DFT results

Crystal & Space group & Case & Method & Remark & Result & measured \\
\hline
hexagonal La2Ni3Ge & P-6m2 & biaxially strained by +1% in the (0001) plane, cell otherwise fixed & HISS+SOC & - & computed band-gap energy 0.00 eV & - \\
BaWO4 & P21/m & - & DFT (PBEsol) & without LO-TO splitting & highest Γ-point phonon frequency 880 1/cm & BaWO4 (scheelite, I41/a): highest zone-centre phonon = 926 cm⁻¹ (single crystal, 300 K, Raman scattering) \\
orthorhombic BaScCuSe3 & Cmcm & - & DFT (PBEsol) & doubtful & static dielectric constant κ 20.3 & - \\
orthorhombic Ta5Nb3Pt2 & Amm2 & - & DFT (r2SCAN) & - & ΔH_f -0.24 eV atom⁻¹ & - \\
orthorhombic Pt4AgTiCu4 & Pmmm & - & MACE-MPA-0 (machine-learned potential) & - & B_0 160 GPa & - \\
trigonal CsLiCdS2 & P3m1 & - & PET-MAD-S 1.6 (machine-learned potential) & - & isotropic shear modulus μ (Hill approximation) 19.64 GPa; isotropic Young's modulus in the Voigt–Reuss–Hill (VRH) scheme 49.57 GPa; C11 58.62 GPa; C12 22.60 GPa; C13 19.89 GPa; C33 70.85 GPa & - \\
tetragonal La2InGe & P4/mmm & - & DFT (PBEsol) & - & ΔH_f -0.65 eV atom⁻¹ & - \\
rhombohedral Cd5Hg3Se4Te4 & R3m & - & MACE-MPA-0 (machine-learned potential) & - & ΔH_f -0.41 eV atom⁻¹ & - \\
tetragonal Li2PbGeS4 & I-42m & - & PET-MAD-S 1.6 (machine-learned potential) & - & mean atomic volume 21.0 Å^3/atom & - \\
trigonal B2NP & P3m1 & +3% equibiaxial strain in (10-10) & hybrid DFT (HSE06) & - & computed band-gap energy 0.97 eV & - \\
Ga3AlNAs3 & Pmm2 & - & PET-MAD-S 1.6 (machine-learned potential) & - & ΔH_f -0.32 eV atom⁻¹ & - \\
orthorhombic Hf3Rh6Zn2Ga & Immm & under 10 GPa & PET-OMAD-S (machine-learned potential) & without LO-TO splitting & highest Γ-point phonon frequency 225 1/cm & - \\